Computed values

At the LDA level, KLiNb2S6 (R3) shows a mean atomic volume of 23.6 Å^3/atom.

According to PBEsol, Sc4Fe (I4/m) has a mean atomic volume of 20.1 Å^3/atom.

At the r2SCAN level, BaCr4InO7 (F-43m) shows a mean atomic volume of 13.4 Å^3/atom.

At the HSE06 level, CaO2 (Pna21) shows a mean atomic volume of 12.6 Å^3/atom.

According to SevenNet-0 (machine-learned potential), CaCoRuGe2 (C2) has a mean atomic volume of 17.6 Å^3/atom.

At the PBEsol level, CsNpAgS3 (Cmcm) (biaxially strained by +2.4% in the (001) plane) shows a mean atomic volume of 27.2 Å^3/atom. In the lab, unstrained CsNpAgS3 (Cmcm) shows a volume of 26.86 Å³/atom (100 K, diffraction).

According to LDA, SnPb2S3 (P-3m1) has a mean atomic volume of 24.0 Å^3/atom.

According to LDA, RbGaP (C2/m) has a mean atomic volume of 23.9 Å^3/atom.